Computed values

Task: estimate the r2SCAN+rVV10 result for ZrVW (Imma) (remark: the magnetic order is undecided).
Answer: largest atomic magnetic moment 0.31 Bohr magnetons, net magnetization 0.00 T, magnitude of the spin polarization at the Fermi level 0.00 % and energy change from FM to the most stable non-FM ordering -1 meV per magnetic atom

Q: What does r2SCAN meta-GGA give for Al₃Co₇ (#12)?
A: The largest atomic magnetic moment is 2.19 Bohr magnetons, the net magnetization is 1.08 T, the magnitude of the spin polarization at the Fermi level is 36 % and the energy change from FM to the most stable non-FM ordering is 45 meV per magnetic atom.

Q: What does r2SCAN meta-GGA give for Nd4Bi3 (I-43d) (remark: 4f moments left out)?
A: The largest atomic magnetic moment is 0.29 Bohr magnetons, the net magnetization is 0.13 T, the magnitude of the spin polarization at the Fermi level is 19 % and the energy change from FM to the most stable non-FM ordering is 12 meV per magnetic atom.

Task: estimate the DFT (PBEsol) result for B₆Mn₅ (#65).
Answer: largest atomic magnetic moment 1.57 Bohr magnetons, net magnetization 0.71 T, magnitude of the spin polarization at the Fermi level 23 % and energy change from FM to the most stable non-FM ordering -8 meV per magnetic atom

Task: estimate the r2SCAN meta-GGA result for FeS₃₂Ti₁₅ (#5).
Answer: largest atomic magnetic moment 3.24 Bohr magnetons, net magnetization 0.00 T, magnitude of the spin polarization at the Fermi level 0.00 % and energy change from FM to the most stable non-FM ordering -6 meV per magnetic atom

Q: What does r2SCAN meta-GGA give for NdPd₃Si₂ (#74) (remark: 4f moments left out; the magnetic order is undecided)?
A: The largest atomic magnetic moment is 0.11 Bohr magnetons, the net magnetization is 0.03 T and the magnitude of the spin polarization at the Fermi level is 1 %.

As measured, YMn6Ge6 (P6/mmm) has an ordered moment of 1.98 μB (for Mn, 2 K, neutron diffraction).
Q: What does r2SCAN meta-GGA give for YMn6Ge6 (P6/mmm)?
A: The largest atomic magnetic moment is 2.46 Bohr magnetons, the net magnetization is 0.00 T, the magnitude of the spin polarization at the Fermi level is 0.00 % and the energy change from FM to the most stable non-FM ordering is -18 meV per magnetic atom.

Measurements on Bi2CuO4 (P4/ncc) find an ordered moment of 0.63 μB (for Cu, very low temperature).
Q: What does r2SCAN+U give for Bi2CuO4 (P4/ncc)?
A: The largest atomic magnetic moment is 0.65 Bohr magnetons, the net magnetization is 0.00 T and the energy change from FM to the most stable non-FM ordering is -7 meV per magnetic atom.